Computed values

According to r²SCAN, Hf3TiO8 (space group P-43m) (remark: without LO-TO splitting) has a highest phonon wavenumber at q = 0 (without LO–TO splitting) of 750 cm⁻¹.

According to GGA-PBE, SnTiPb2O6 (space group Pmm2) has a hole effective mass (harmonic mean over directions) of 0.614 mₑ.

According to HSE06@PBE, WSeTe (space group P-3m1) (+1% biaxial strain in the (0001) plane) has a computed minimum direct band gap of 1.587 eV.

According to DFT-LDA, NbNiSi (space group F-43m) has an elastic stiffness coefficient c44 of 85.68 GPa, a polycrystalline Poisson's ratio ν (Hill average) of 0.324, a polycrystalline longitudinal sound velocity of 6.822 km s⁻¹, a speed of sound (shear waves, polycrystal) of 3.479 km s⁻¹ and an elastic Debye temperature θD of 475.9 K.

At the rSCAN level, filled skutterudite LaRu4As12 (space group Im-3) (remark: doubtful) shows a density of states N(E) averaged over approximately EF ± 0.4 eV of 0.254 states/eV per atom.

According to MACE-MPA-0+D3(BJ) (machine-learned potential), half-Heusler SnNiTi has an average volume per atom of 16.9 Å3/atom. Experimentally, it has a volume of 17.44 Å³/atom (diffraction).

According to r²SCAN, Sr2HfPbO6 (space group Fm-3m) (remark: doubtful) has a me* of 0.35 mₑ.

At the GGA-PBEsol level, CoIr7Ti4 (space group C2/m) shows a lattice parameter a of 8.584 angstrom, a b-axis lattice constant of 5.099 angstrom, a c lattice constant of 8.816 angstrom, a D_calc of 14.65 g/cm3, a nearest-neighbor distance averaged over all atoms of 2.591 angstrom and a β (conventional cell) of 110.4 degrees.

At the PET-OMat-S (machine-learned potential) level, ZnMg3S4 (space group Pm-3m) shows an average volume per atom of 17.6 Å3/atom.

At the GGA-PBE level, TaZrSi2 (space group Pmmm) (under 8 GPa) shows an average volume per atom of 16.1 Å3/atom.

At the vdW-DF-cx level, KRbAs2F12 (space group P-1) (+1.6% biaxial (001) strain at constant perpendicular cell length) shows a computed minimum direct band gap of 5.190 eV.

At the GGA-PBE level, Cd2Ni3Co3C2 (space group P4mm) (+1.5% biaxial (110) strain at constant perpendicular cell length) shows a magnetization M of 0.14 μB per atom.

At the PBE0@PBE level, Ga3AlN4 (space group Cm) (shear strain of +1.5% between the [001] and [010] directions) shows a computed minimum direct band gap of 4.549 eV. Measurements on Ga3AlN4 (alloy, P63mc) find a band gap of 3.95 eV (film, 106 nm, 300 K, spectroscopic ellipsometry).

According to HSE, cubic perovskite CrBaO3 (space group Pm-3m) (remark: not the ground state) has a magnetization M of 0.40 μB per atom.

According to MACE-MPA-0 (machine-learned potential), BiCa4SbO (space group I4mm) (remark: without LO-TO splitting) has a highest phonon wavenumber at q = 0 (without LO–TO splitting) of 291 cm⁻¹.

At the GGA-PBEsol level, Cu2Ni3Co2 (space group Cm) shows a lattice parameter a of 8.198 angstrom, a b-axis lattice constant of 2.460 angstrom, a c lattice constant of 7.427 angstrom, a D_calc of 9.385 g/cm3, a nearest-neighbor distance averaged over all atoms of 2.429 angstrom and a β (conventional cell) of 95.86 degrees.

According to GGA-PBEsol, TiS (space group P63/mmc) (uniaxial [11-20] strain of -1.5%) has a density of states N(E) averaged over approximately EF ± 0.2 eV of 0.509 states/eV per atom, an elastic strain energy of 2.015 meV per atom and a uniaxial stress (tension positive) of -2.815 GPa.

At the r²SCAN level, orthorhombic Cu2GeSe3 (-1.5% equibiaxial strain in (001)) shows a lattice parameter a of 3.926 angstrom, a b-axis lattice constant of 11.55 angstrom, a c lattice constant of 5.643 angstrom, a D_calc of 5.665 g/cm3, a nearest-neighbor distance averaged over all atoms of 2.377 angstrom and a smallest first-neighbour distance of germanium of 2.365 angstrom. Measurements on Cu2GeSe3 (Imm2) find a = 5.589, c = 5.485 Å (298 K, on the paper's own axes). Measurements on unstrained Cu2GeSe3 (Imm2) find a density of 5.57 g/cm³.

At the GGA-PBEsol level, PdFe3Li3O8 (space group R-3m) (+0.8% equibiaxial strain in (0001)) shows a magnetization M of 0.98 μB per atom.

At the GGA-PBEsol level, antifluorite Rb2Te shows a D_calc of 3.299 g/cm3, a nearest-neighbor distance averaged over all atoms of 3.654 angstrom, a lattice parameter a of 8.439 angstrom and a mean bond length between the Te site and its 8 nearest neighbours of 3.654 angstrom. In experiments on it, a = 8.49 Å (powder). In experiments on Rb2Te (phase not stated), the density is 3.62 g/cm³ (pycnometric).

At the GGA-PBEsol level, TiFe2PbO6 (space group R3) (fixed PbFe2SnO6 cell) shows a largest local magnetic moment (spin contribution) of 3.705 μB.

According to GGA-PBE, ZnSeO3 (space group Pbca) (uniaxial [100] strain of +2.25%) (remark: doubtful: the k-points may have missed a band edge, or a crossing of bands) has a computed E_gap of 4.11 eV.

According to r2SCAN+D3(BJ), MoTiTa2S8 (space group Pmm2) has a formation energy of -1.20 eV atom⁻¹.

At the GGA-PBE level, InB3As4 (space group P-43m) shows an average volume per atom of 17.5 Å3/atom.